Simulation summary

| formula | symmetry | method | r2SCAN E_g w/o SOC [eV] | experimental value |
|---|---|---|---|---|
| PaCsAs2 | R-3m | r2SCAN meta-GGA | 1.30 | - |
| TiTl2Br2F4 | I4/mmm | r2SCAN meta-GGA | 2.40 | - |
| Fr5NpO6 | C2/m | r2SCAN meta-GGA | 1.51 | - |
| KZnP3O9 | R3 | r2SCAN meta-GGA | 5.83 | - |
| GaMgFrF6 | Imma | r2SCAN meta-GGA | 6.63 | - |
| C26H18N4 | P-1 | r2SCAN meta-GGA | 0.64 | - |
| WBa2N3 | P-1 | r2SCAN meta-GGA | 0.78 | - |
| Sr2NBr | R-3m | r2SCAN meta-GGA | 2.28 | - |
| C12H8O2S | P21 | r2SCAN meta-GGA | 3.28 | - |
| LiGeSbTe3 | P3m1 | r2SCAN meta-GGA | 0.86 | - |
| Li3FrCl4 | Cmcm | r2SCAN meta-GGA | 6.00 | - |
| TiNpAgO6 | P-31c | r2SCAN meta-GGA | 0.53 | - |
| C20H24N4O8 | P-1 | r2SCAN meta-GGA | 1.86 | - |
| InBiCl6 | C2 | r2SCAN meta-GGA | 3.93 | - |
| GaNaPH | P3m1 | r2SCAN meta-GGA | 2.25 | - |
| PbCsI2Cl | P4/mmm | r2SCAN meta-GGA | 1.66 | - |
| NbCs3Po4 | I-43m | r2SCAN meta-GGA | 1.32 | - |
| Ga2Ca3Sb4 | C2/c | r2SCAN meta-GGA | 0.10 | - |
| Rb2Sc2TiS6 | C2/m | r2SCAN meta-GGA | 1.29 | - |
| ordered Hf0.5Zr0.5O2 | P4/nbm | r2SCAN meta-GGA | 4.40 | - |
| cubic pyrochlore Nb2Ca2O7 | - | r2SCAN meta-GGA | 1.98 | Nb2Ca2O7 (phase not stated): band gap = 4.3 eV (powder) |
| Cs2GeF4 | P21/m | r2SCAN meta-GGA | 5.13 | - |
| WS2 | P-6m2 | r2SCAN meta-GGA | 1.25 | WS2 (P-6m2): optical gap = 1.97 eV (film, 1 layer, optical absorption edge) |
| ordered Rb0.4Na0.6H | C2/m | r2SCAN meta-GGA | 3.66 | - |
| CsPO2S | P-1 | r2SCAN meta-GGA | 4.86 | - |
| RbMgCO3F | P-62m | r2SCAN meta-GGA | 5.58 | - |
| Ag2HF3 | P-1 | r2SCAN meta-GGA | 1.15 | - |
| SrBiBS4 | C2/m | r2SCAN meta-GGA | 1.97 | - |
| LiV3O12Te2 | P-1 | r2SCAN meta-GGA | 2.15 | - |
| Y2O3 | Pbca | r2SCAN meta-GGA | 5.15 | Y2O3 (Ia-3): band gap = 5.7 eV |
| C15H18N2 | P-1 | r2SCAN meta-GGA | 3.22 | - |
| BiMg2VO6 | Cmcm | r2SCAN meta-GGA | 3.73 | - |